{"formula": "ordered GaP0.25As0.75", "sg": "Amm2", "xc": "rSCAN", "V/N [Å³/atom]": 22.3}
{"formula": "RbCuAg2Se2", "sg": "C2/m", "xc": "WC", "remark": "doubtful: it relaxed to a cell whose proportions differ from the given one's by over 8%", "V/N [Å³/atom]": 28.0}
{"formula": "IrSn2", "sg": "Fm-3m", "case": "-0.75% biaxial strain in the (110) plane", "xc": "MS1", "V/N [Å³/atom]": 21.1, "observed": "unstrained IrSn2 (Fm-3m): volume 21.22 Å³/atom (diffraction)"}
{"formula": "Ac2O3", "sg": "P-3m1", "case": "-3% biaxial strain in the (0001) plane", "xc": "PET-OMat-S (machine-learned potential)", "V/N [Å³/atom]": 18.1, "observed": "unstrained Ac2O3 (P-3m1): volume 18.16 Å³/atom (diffraction)"}
{"formula": "Nb4Mo3Ru", "sg": "Pmmm", "case": "+1% biaxial strain in the (001) plane", "xc": "PET-OMat-S (machine-learned potential)", "V/N [Å³/atom]": 16.9}
{"formula": "NiAgCu6", "sg": "P2/m", "case": "at 7.5 GPa", "xc": "r2SCAN+rVV10", "V/N [Å³/atom]": 11.4}
{"formula": "Hf3Mo2Se9Te", "sg": "P3m1", "xc": "rVV10", "V/N [Å³/atom]": 24.4}
{"formula": "LaFeO3", "sg": "R-3c", "xc": "MACE-MPA-0 (machine-learned potential)", "V/N [Å³/atom]": 12.5, "observed": "LaFeO3 (Pnma): volume 12.14 Å³/atom (275 K, diffraction)"}
{"formula": "MgHg2S3", "sg": "P-3m1", "xc": "r2SCAN", "V/N [Å³/atom]": 20.1}
{"formula": "Y5TiZn6", "sg": "Immm", "xc": "r2SCAN+D3(BJ)-ATM", "V/N [Å³/atom]": 20.9}
{"formula": "NiCu10Al3", "sg": "P3m1", "case": "at 4 GPa", "xc": "r2SCAN", "V/N [Å³/atom]": 11.8}
{"formula": "CS2", "sg": "Pbcn", "xc": "r2SCAN+D3(BJ)", "V/N [Å³/atom]": 26.4}
{"formula": "C10H10Cl2HgN6O2", "sg": "P-1", "case": "at 6 GPa", "xc": "PET-OMAD-S+D3(BJ) (machine-learned potential)", "V/N [Å³/atom]": 8.6, "observed": "C10H10Cl2HgN6O2 (P-1) at ambient pressure: volume 11.54 Å³/atom (298 K, diffraction)"}
{"formula": "K3TaSeTe3", "sg": "Cm", "case": "Cm order with 44% unlike pairs", "xc": "PBEsol", "V/N [Å³/atom]": 35.8}
{"formula": "Ca3SnSe4", "sg": "P4/mmm", "xc": "PBEsol", "V/N [Å³/atom]": 25.8}
{"formula": "TlAgMnSnI6", "sg": "R3", "xc": "r2SCAN", "V/N [Å³/atom]": 38.1}
{"formula": "BeGa2Te4", "sg": "I-4", "xc": "PBEsol", "V/N [Å³/atom]": 27.8}
{"formula": "Mg3Y2Co2", "sg": "C2/m", "case": "+3% biaxial strain in the (010) plane", "xc": "PBEsol", "V/N [Å³/atom]": 20.5}
{"formula": "C6H4N2O4", "sg": "P21/c", "xc": "r2SCAN+D3(BJ)", "V/N [Å³/atom]": 10.1, "observed": "volume 10.42 Å³/atom (diffraction)"}
{"formula": "MgSn3PbSe5", "sg": "Cm", "case": "+1% uniaxial strain along [001]", "xc": "PET-MAD-S 1.6 (machine-learned potential)", "V/N [Å³/atom]": 26.9}
{"formula": "SrCd2Hg6", "sg": "Immm", "xc": "PBEsol", "V/N [Å³/atom]": 24.7}
{"formula": "Ba2MgSeO6", "sg": "Fm-3m", "xc": "PBEsol", "V/N [Å³/atom]": 12.6}
{"formula": "ordered HgGeP0.5As1.5", "sg": "Pc", "xc": "SevenNet-l3i5 (machine-learned potential)", "V/N [Å³/atom]": 25.8}
{"formula": "TaCoP", "sg": "Pnma", "xc": "PET-OMat-S (machine-learned potential)", "V/N [Å³/atom]": 12.7}
{"formula": "tetragonal WO3", "sg": "P4/ncc", "xc": "r2SCAN", "V/N [Å³/atom]": 13.6, "observed": "volume 13.74 Å³/atom (diffraction)"}
{"formula": "L12 TiPd3", "sg": "Pm-3m", "case": "-3% biaxial strain in the (111) plane", "xc": "PBEsol", "V/N [Å³/atom]": 13.9, "observed": "unstrained TiPd3 (Pm-3m): volume 13.94 Å³/atom (diffraction)"}
{"formula": "Ta4MoSi3", "sg": "Cmmm", "case": "at 2 GPa", "xc": "MACE-MPA-0 (machine-learned potential)", "V/N [Å³/atom]": 15.3}
{"formula": "La6Mn2InGaS14", "sg": "P3", "case": "no spin", "xc": "PBEsol", "remark": "doubtful: this method may have relaxed the cell to another structure than the given one", "V/N [Å³/atom]": 21.7}
{"formula": "Co8NiAg", "sg": "P3m1", "case": "+3% biaxial strain in the (11-20) plane", "xc": "PBEsol", "V/N [Å³/atom]": 11.5}
{"formula": "Pt16ZrBi", "sg": "C2/m", "xc": "PET-OMat-S (machine-learned potential)", "V/N [Å³/atom]": 16.3}
{"formula": "MnPd5P", "sg": "P4/mmm", "xc": "PBEsol", "V/N [Å³/atom]": 14.5}
{"formula": "HfZr2NbS8", "sg": "I4/mmm", "xc": "PBEsol", "V/N [Å³/atom]": 19.1}